DFT results

Crystal & Symmetry & System & observed & Method & Remark & Result \\
\hline
Na2ZrMoO6 & R3 & - & - & PET-MAD-S 1.6+D3(BJ) (machine-learned potential) & - & lowest optical phonon at the zone centre (negative if imaginary) 93.86 cm⁻¹ \\
Se4 Sn1 Ti1 & P-3m1 & - & - & DFT-PBEsol & doubtful & density of states within about 0.2 eV of the Fermi level 0.205 states/eV per atom \\
L12 Ni$_{3}$Au & - & - & - & AM05 & - & density of states within about 0.2 eV of the Fermi level 1.730 states/eV per atom; mean Fermi velocity 2.126 10⁵ m/s; spin polarisation near the Fermi level -76.49 %; shear modulus (Hill average) 76.74 GPa; Young's modulus (Hill average) 204.8 GPa; elastic constant C11 257.2 GPa \\
Ge1 Hf1 N8 Si4 & R3m & -1% isotropic strain within the (10-10) plane & - & DFT (LDA) & - & lattice constant c 13.92 Å; density 6.171 g/cm³; mean distance to the nearest neighbour 1.842 Å; shortest distance from Hf to its first shell of neighbours 2.044 Å; longest distance from Hf to its first shell of neighbours 2.090 Å; strain normal to the (10-10) plane 0.581 % \\
VTa2NbN4 & P3m1 & at 3 GPa & - & DFT-r2SCAN & - & density of states within about 0.2 eV of the Fermi level 0.309 states/eV per atom \\
nickel(II) chromate & Cmcm & [100] axis strained uniaxially by +0.5% & unstrained NiCrO4 (Cmcm): volume 11.57 Å³/atom (diffraction) & CHGNet 0.3.0 (machine-learned potential) & - & volume 12 Å³/atom \\
erbium orthoniobate & I-4m2 & - & - & DFT-PBEsol & - & lattice constant a 3.993 Å; lattice constant c 10.81 Å; density 6.247 g/cm³; mean distance to the nearest neighbour 2.005 Å; shortest distance from O to its first shell of neighbours 1.955 Å; longest distance from O to its first shell of neighbours 2.132 Å \\
Ge1 Sc1 Si1 V1 & Pmc2$_{1}$ & -1.6% isotropic strain within the (100) plane & - & PET-MAD-S 1.6 (machine-learned potential) & - & volume 16 Å³/atom \\
indium(II) sulfide & - & two-dimensional crystal & - & revTPSS & - & ionization energy 6.5 eV \\
C1 Mo1 V1 & P3m1 & - & - & DFT-PBE & - & resistivity times mean free path, ρλ (in the basal plane) 10.74 10⁻¹⁶ Ω m²; resistivity times mean free path, ρλ (along c) 8.358 10⁻¹⁶ Ω m² \\
Mo1 S4 V1 & P-6m2 & - & - & vdW-DF-cx & - & net magnetic moment 0.1 μB/atom \\
Ge2 Ir1 Mo1 & P2$_{1}$ & - & - & PET-OMAD-S (machine-learned potential) & without LO-TO splitting & highest zone-center phonon frequency 295 cm-1 \\